In experiments on RuGe (P213), the band gap is 0.15 eV (B20 cubic, ceramic, electrical resistivity). r2SCAN gives B20 RuGe (P2₁3) a calculated VBM–CBM gap of 0.2 eV. N12 predicts that Y₆IrO₁₂ (R3̄) has a largest atomic spin magnetic moment of 1.520 μB.